Task: estimate the DFT-LDA result for Ti substituting for Zr in monoclinic ZrO2 (space group P21/c) (1 in 8).
Answer: lattice constant a 5.049 Å, lattice constant b 5.141 Å, lattice constant c 5.222 Å, mean distance from the doped site to its 7 nearest neighbours 2.064 Å and change in volume per atom -1.962 %

Q: What does DFT (PBEsol) give for an In dopant on a Ga site in AlB2GaN4 (space group Cm) (1 in every 4 substituted)?
A: The lattice constant a is 10.62 Å, the lattice constant b is 2.843 Å, the lattice constant c is 5.071 Å, the mean distance from the doped site to its 4 nearest neighbours is 2.014 Å and the change in volume per atom is 2.579 %.

Task: estimate the DFT (r2SCAN) result for a Sb dopant on a Sn site in Cd2GeO8Sn2 (space group P-1) (1 in every 4 substituted).
Answer: lattice constant a 3.139 Å, lattice constant b 7.368 Å, lattice constant c 8.229 Å, mean distance from the doped site to its 6 nearest neighbours 2.024 Å and change in volume per atom 1.354 %

Q: What does DFT (PBEsol) give for KNbS3 (space group R3m)?
A: The lattice constant a is 6.824 Å, the lattice constant c is 8.505 Å, the density is 3.314 g/cm³, the mean distance to the nearest neighbour is 2.497 Å and the mean distance from Nb to its 3 nearest neighbours is 2.275 Å.

Q: What does DFT (PBEsol) give for a N dopant on an O site (site 4 of 4) in MgO4Zn3 (space group P3m1) (6.25% N doping)?
A: The lattice constant a is 3.236 Å, the lattice constant c is 10.40 Å, the mean distance from the doped site to its 4 nearest neighbours is 1.932 Å and the change in volume per atom is -0.164 %.

Q: What does DFT (PBE) give for Ag2GaAlO4 (space group P-3m1)?
A: The lattice constant a is 2.976 Å and the lattice constant c is 12.45 Å.

Q: What does DFT (PBE) give for WC-type HfS?
A: The lattice constant a is 3.392 Å, the lattice constant c is 3.447 Å, the density is 10.18 g/cm³, the mean distance to the nearest neighbour is 2.609 Å and the mean distance from Hf to its 6 nearest neighbours is 2.609 Å.
When HfS (P-6m2) is measured, a = 3.375, c = 3.435 Å (hexagonal).

Q: What does DFT (PBE) give for GeSi2 (space group C2/m)?
A: The lattice constant a is 13.04 Å, the lattice constant b is 3.938 Å, the lattice constant c is 5.562 Å, the density is 3.311 g/cm³, the mean distance to the nearest neighbour is 2.386 Å and the β of the conventional cell is 115.2 °.

Task: estimate the DFT (r2SCAN) result for LaO9P3 (space group C2221).
Answer: lattice constant a 8.666 Å, lattice constant b 11.30 Å and lattice constant c 7.400 Å
Measurements on it find a = 8.648, b = 11.303, c = 7.397 Å (diffraction, on the paper's own axes).

Q: What does DFT (PBEsol) give for a Ga dopant on a Si site (site 1 of 11) in Ge3Si11 (space group R3m) (1 in every 33 substituted)?
A: The lattice constant a is 3.891 Å, the lattice constant c is 66.50 Å, the mean distance from the doped site to its 4 nearest neighbours is 2.404 Å and the change in volume per atom is 0.405 %.

Task: estimate the DFT (PBE) result for a (10-10) film of Ta2C (about 8 Å thick).
Answer: lattice constant a 3.124 Å, lattice constant b 4.962 Å, mean distance to the nearest neighbour 2.153 Å and height between the outermost atoms 6.762 Å

Task: estimate the DFT (PBEsol) result for P substituting for Te (next to 3 Ge and 3 Sn) in Sn2GeSeTe2 (space group P3m1) (1 in 8).
Answer: lattice constant a 4.179 Å, lattice constant c 10.76 Å, mean distance from the doped site to its 6 nearest neighbours 2.801 Å and change in volume per atom -2.881 %

Q: What does DFT (PBEsol) give for As substituting for Si in diamond cubic Si (space group Fd-3m) (1 in 54)?
A: The lattice constant a is 5.435 Å, the mean distance from the doped site to its 4 nearest neighbours is 2.428 Å and the change in volume per atom is -0.023 %.

Task: estimate the DFT (PBEsol) result for an Ag dopant on a Zn site (site 1 of 2) in MgO2Zn (space group P3m1) (1 in every 8 substituted).
Answer: lattice constant a 3.271 Å, lattice constant c 10.41 Å, mean distance from the doped site to its 4 nearest neighbours 2.188 Å and change in volume per atom 1.642 %

Task: estimate the DFT (PBEsol) result for H12CrN4Cl2I (space group C2/m).
Answer: lattice constant a 9.139 Å, lattice constant b 7.989 Å and lattice constant c 7.703 Å
Experimentally, it has a = 9.877, b = 8.497, c = 6.047 Å (crystal structure refinement, on the paper's own axes).

Task: estimate the DFT (r2SCAN) result for vacancy-ordered double perovskite Br6Cs2Pt (space group Fm-3m).
Answer: lattice constant a 10.80 Å
Experiment gives it a = 10.65 Å (K2PtCl6 type).